Simulation summary

Crystal; Symmetry; Case; Functional; Remark; Result; experiment
Ca2IrO4 (calcium iridium oxide); Cmmm; -; DFT (PBEsol); -; mean atomic volume 14.1 Å³ per atom; Ca2IrO4 (P-62m): volume = 11.70 Å³/atom (diffraction)
alpha-V2O5; Pmmn; (100) surface, 7.1 Å film; DFT (LDA); doubtful: it includes the strain energy of another functional's geometry; surface energy σ 0.62 J/m^2; -
YSc6N7 (yttrium scandium nitride); Immm; N-site S (site 4 of 4), on 1 of 14 sublattice sites; MACE-MPA-0 (machine-learned potential); -; substitution energy E_sub 0.45 eV; -
GaAlS3 (gallium aluminum sulfide); Cmc2_1; -; rVV10; -; frequency of the lowest Γ-point optical mode (negative values denote imaginary frequencies) 63.24 cm^-1; -
CaLaAgSe3; P21/m; -; DFT (r2SCAN); -; electron band mass 0.51 m_0; -
CdHg3S2Te2; Amm2; neutral Hg on the Cd site, 32-atom supercell; DFT (r2SCAN); -; "average outward relaxation of the first-neighbor shell around the defect 0.019 Å; maximum displacement of a host atom from its unrelaxed position 0.045 Å"; -
Mg-La-In compound MgLa3In12; P4/mmm; -; r2SCAN+D3(BJ)-ATM; -; density of states within about 0.4 eV of the Fermi energy 0.406 states/eV per atom; -
Fe2TlS2; I4/mmm; neutral S-on-Tl antisite, 25-atom cell; DFT (LDA); -; density of states within about 0.4 eV of the Fermi energy 0.482 states/eV per atom; -
Hf3TaS2Se6; P2/m; sheet, 2L; r2SCAN+SOC; -; E_vac − EF 5.03 eV; -
Rh-Ni compound Rh5Ni4; I4/mmm; -; DFT (PBEsol); -; "a-axis lattice constant 7.793 Å; c lattice constant 3.634 Å; ρ_calc 11.28 g/cm^3; mean NN distance 2.568 Å; shortest interatomic contact 2.567 Å"; -
LiAuP2; C2/m; Sb substituting for P, 5% Sb; hybrid DFT (HSE06); -; "a-axis lattice constant 9.299 Å; unit-cell parameter b 3.294 Å; c lattice constant 5.734 Å; average bond length at the dopant site (6 nearest neighbors) 2.708 Å; volume change per atom 1.775 %"; -
Sc-Co-Zn compound Sc2Co2Zn; Immm; (100) slab, film thickness 11.8 Å; hybrid DFT (HSE06); -; calculated bandgap energy 0.00 eV; -
MnTa2S4Se2; P3m1; Ta-site vanadium (site 1 of 2), on 1 of 8 sublattice sites; rVV10; not the ground state; substitution energy E_sub 0.50 eV; -
SiSn; I-4m2; -; DFT (r2SCAN); -; density of states within about 0.4 eV of the Fermi energy 0.074 states/eV per atom; -
Rb2Na2Mg3CdBi4; Fmm2; -; DFT (LDA); doubtful: it includes the strain energy of another functional's geometry; formation energy per atom -0.42 eV atom⁻¹; -
NaLiZnSe2 (sodium lithium zinc selenide); C2/m; (110) slab, film thickness 3.8 Å; hybrid DFT (HSE06); -; "mean NN distance 2.491 Å; geometric slab thickness excluding atomic radii 3.413 Å; shortest interatomic contact 2.357 Å"; -
SnGe3C; Cm; -; DFT (r2SCAN); -; "ρ_calc 5.814 g/cm^3; mean NN distance 2.222 Å; a-axis lattice constant 12.58 Å; unit-cell parameter b 3.798 Å; c lattice constant 9.525 Å; angle β between the conventional lattice vectors a and c 118.9 degrees"; -
Ta5CN4; P-6m2; -; LDA (VWN); -; density of states within about 0.4 eV of the Fermi energy 0.306 states/eV per atom; -
Sn4SeS3C4N4F4; Pm; -; r2SCAN+rVV10; -; "average S nearest-neighbor distance 1.611 Å; average Se nearest-neighbor distance 1.775 Å"; -
RbAuI4O12; P1; neutral Au self-interstitial, supercell size: 36 atoms, reference: pure elements; DFT (PBEsol); doubtful: it relaxed to a cell whose proportions differ from the given one's by over 8%; energy of formation 1.51 eV; -
TaWS3Se; -; sheet; DFT (r2SCAN); -; "a-axis lattice constant 3.301 Å; unit-cell parameter b 5.729 Å; distance between the outermost atomic planes 3.247 Å"; -
Ir-Ag-Cu-Al compound IrAgCu2Al4; P3m1; neutral Ag vacancy defect, supercell size: 32 atoms, reference: pure elements; MACE-MPA-0 (machine-learned potential); -; energy of formation 0.11 eV; -
beta-bismuth tantalate; -; Bi-site Nb (site 1 of 2), on 1 of 4 sublattice sites; PBEsol+DMFT; -; "largest long-lived d-shell local moment in the paramagnetic state 1.824 μB; largest unscreened (instantaneous) d-shell local moment 2.083 μB"; -
La6In2C (lanthanum indium carbide); Fm-3m; In-site Cd, on 1 of 8 sublattice sites; vdW-DF2; doubtful: it includes the strain energy of another functional's geometry; substitution energy E_sub 0.53 eV; -